Crystal	Space group	Functional	Volume [Å³/atom]	experimental value
cubic In	Im-3m, No. 229	r2SCAN+SOC	26.5	In (I4/mmm): volume 26.02 Å³/atom (diffraction)
rhombohedral InBNSb	R3m, No. 160	DFT-PBEsol	17.1	-
orthorhombic PtSn4	Ccce, No. 68	DFT-PBEsol	23.4	volume 23.39 Å³/atom (diffraction)
orthorhombic AuInSn	Amm2, No. 38	DFT-r2SCAN	24.4	-
ZrSi2	Cmcm	SevenNet-0 (machine-learned potential)	16.9	volume 16.79 Å³/atom (diffraction)
tetragonal Sr2ZrSnO6	P4/mbm, No. 127	DFT-PBE	13.9	-
trigonal VCr2Ta3C6	P3, No. 143	PET-OMat-S (machine-learned potential)	10.7	-
InGa3As3Sb	Cm	DFT-r2SCAN	25.6	-